Calculations on S2 Se2 Sn1 V1 (P3m1, No. 156) with LDA (remark: doubtful) yield a density of states within about 0.2 eV of the Fermi level of 0.293 states/eV per atom and a spin polarisation near the Fermi level of 66.98 %.
With PBE, we obtain for InAlSb2 (P-4m2) a volume of 33.4 Å³ per atom.
Calculations on B1 PbTe with PET-OMAD-S (machine-learned potential) yield a volume of 33.4 Å³ per atom. Experiment gives it a volume of 33.73 Å³/atom (diffraction).
With SevenNet-0 (machine-learned potential), we obtain for tin strontium hafnium oxide (SnSrHf2O6) (P4/mmm, No. 123) a volume of 14.2 Å³ per atom.
With rev-vdW-DF2, we obtain for GeSb2Se2Te2 (R3m) (-1.6% biaxial strain in the (0001) plane) a volume of 28.1 Å³ per atom.
With GW (G₀W₀@PBE), we obtain for potassium niobium oxide (KNbO3) (Pm-3m, No. 221) a computed band gap of 2.49 eV.
Calculations on chromium molybdenum oxide (CrMoO6) (Imma, No. 74) (at 4.5 GPa) with r²SCAN yield a lattice constant a of 7.155 Å, a lattice constant b of 7.127 Å, a lattice constant c of 8.164 Å, a density of 3.892 g/cm³, a mean distance to the nearest neighbour of 1.723 Å and a mean distance from the Cr site to its 6 nearest neighbours of 1.849 Å.
With GW (G₀W₀@PBEsol), we obtain for Ge1 O4 Sn1 (Cmmm, No. 65) a computed smallest direct gap of 2.673 eV.